| Compound | Symmetry | System | lab value | Method | Remark | ω_max(Γ) [cm^-1] |
|---|---|---|---|---|---|---|
| SnBiSbTe4 | I-4m2 | - | - | MACE-MPA-0 (machine-learned potential) | without LO-TO splitting | 105 |
| CrN | P63/mmc | - | CrN (Fm-3m): highest zone-centre phonon 403 cm⁻¹ (film, 300 K, far-infrared ellipsometry) | GGA-PBEsol | without LO-TO splitting | 675 |
| tetragonal PbZrO₃ | P4mm | -0.75% biaxial strain in the (001) plane | - | PET-MAD-S 1.6 (machine-learned potential) | without LO-TO splitting | 558 |
| hexagonal InAlO₃ | P6₃/mmc | +1% biaxial strain in the (10-10) plane | - | GGA-PBE | without LO-TO splitting | 715 |
| rhombohedral Al₄P₃As | R3̄m | - | - | SevenNet-0 (machine-learned potential) | without LO-TO splitting | 352 |
| CoC₂N₂S₂ | - | two-dimensional crystal | - | GGA-PBE | without LO-TO splitting | 2128 |
| SnTeO4 | Cmmm | - | - | SevenNet-0 (machine-learned potential) | without LO-TO splitting | 649 |
| layered LiCoO₂ | R3̄m | +1.5% uniaxial strain along [0001], other dimensions held | unstrained LiCoO2 (rhombohedral layered, R-3m): highest zone-centre phonon 595 cm⁻¹ (Raman spectroscopy) | GGA-PBE | without LO-TO splitting | 562 |
| ZrWGe2 | Immm | - | - | PET-OMat-S (machine-learned potential) | without LO-TO splitting | 257 |
| TaNb5Mo6Al4 | C2 | - | - | SevenNet-l3i5 (machine-learned potential) | without LO-TO splitting | 328 |
| MoSeTe | - | sheet | - | Stillinger-Weber (force field) | without LO-TO splitting | 378 |
| t-Se | - | +4.5% shear strain between [1-100] and [0001] | unstrained Se (P3221): highest zone-centre phonon 237 cm⁻¹ (Raman-active A1 mode) | LDA | without LO-TO splitting | 203 |
| cubic CoRu | Pm3̄m | - | - | GGA-PBE | without LO-TO splitting | 207 |
| rhombohedral FePtSi₄ | R3̄m | - | - | PET-OMat-S (machine-learned potential) | without LO-TO splitting | 369 |
| tetragonal Pt₂Si | I4/mmm | -0.5% biaxial strain in the (001) plane | - | GGA-PBEsol | without LO-TO splitting | 348 |
| InGaS₂ | - | two-dimensional crystal | - | PET-OMat-S (machine-learned potential) | without LO-TO splitting | 306 |
| cubic CaLaMn₂O₆ | Fm3̄m | - | - | MACE-MPA-0 (machine-learned potential) | without LO-TO splitting | 488 |
| wurtzite InSb | - | +1.5% shear strain between [0001] and [11-20] | unstrained InSb (F-43m): highest zone-centre phonon 179.5 cm⁻¹ (300 K, THz-TDS and far-FTIR reflectivity) | PET-OMat-S (machine-learned potential) | without LO-TO splitting | 163 |
| hexagonal CrSi₂ | P6₄22 | +1.2% uniaxial strain along [0001] | CrSi2 (P6222): highest zone-centre phonon 456 cm⁻¹ (the highest Raman-active mode, at 295 K, by Raman spectroscopy, on a single crystal) | GGA-PBEsol | without LO-TO splitting | 475 |
| tetragonal ScInN₂ | P4/mmm | at 1.5 GPa | - | GGA-PBE | without LO-TO splitting | 498 |
| tetragonal ScGa₂AlN₄ | P4̄2m | - | - | GGA-PBEsol | without LO-TO splitting | 692 |
| orthorhombic In₃Al₃P₅As | Pmm2 | - | - | MACE-MPA-0 (machine-learned potential) | without LO-TO splitting | 419 |
| CdZnSe2 | R3m | - | - | PBEsol+D3 | without LO-TO splitting | 232 |
| hexagonal Na₃Sb | - | +0.75% biaxial strain in the (0001) plane | - | PBE+D3(BJ) | without LO-TO splitting | 210 |